La$_{2}$Cu$_{2}$Au$_{3}$ [C2/m], under 2 GPa / PBEsol / volume: 20 Å3/atom
Ca$_{3}$SiO [Imma] / GAM / calculated energy band gap: 0.0 eV [expt.: band gap 0.87 eV (powder, diffuse reflectance)]
Ba2Mg4GaSn3 [P-4m2] / MS2 / volume: 28 Å3/atom
SrPtPb [P6$_{3}$/mmc] / r2SCAN / enthalpy of formation: -0.7 eV atom⁻¹
Sr$_{2}$CoPd$_{3}$Al$_{4}$ [P-4m2], in the Sr$_{2}$CoPd$_{3}$Ga$_{4}$ lattice / MS-PBEl / DOS within ~0.2 eV of E$_{F}$: 0.596 states/eV per atom / DOS spin polarization near E$_{F}$: -4.78 % / maximum site-projected spin moment: 0.982 Bohr magnetons
Li$_{4}$RuO$_{4}$ [I4/m] / HSE06 / net spin moment: 0.3 μB/atom
WVO$_{4}$ [I4$_{1}$md], +1.5% uniaxial deformation along [100] / PBEsol / volume: 10 Å3/atom
As$_{2}$Te$_{3}$, free-standing 2D crystal / r2SCAN / E$_{vac}$ − E$_{VBM}$: 4.8 eV
FeNi$_{5}$ [Cmmm], +3% uniaxial deformation along [001] / PBEsol / net spin moment: 1.0 μB/atom
Ge$_{2}$BiNbO$_{6}$ [R3] / HLE17 / calculated energy band gap: 2.1 eV
Sr2Ca4SeTe5 [C2/m], -2% uniaxial strain along [010] / PET-OMat-S (machine-learned potential) / energy difference ΔE with respect to the unstrained lattice: 2.181 meV atom⁻¹ / uniaxial tensile stress (negative in compression): -1.057 GPa
ScTaO$_{4}$ [P2$_{1}$2$_{1}$2] / HSE06 / calculated energy band gap: 4.8 eV
MoN [P6$_{3}$/mmc], biaxially strained by -1% in the (11-20) plane / HSE06 / volume: 10 Å3/atom [expt.: unstrained MoN (P63mc): volume 10.01 Å³/atom (diffraction)]
Hf$_{3}$ZrO$_{2}$ [C2/m] / HSE06 / calculated energy band gap: 0.0 eV
Li$_{3}$PdGa$_{2}$Al$_{3}$ [P-62m] / r2SCAN / lowest zone-center optical phonon frequency (negative if imaginary): 72.45 1/cm
KLiSn4Cl10 [I422], at 3 GPa / revTPSS / conduction-band effective mass: 0.55 mₑ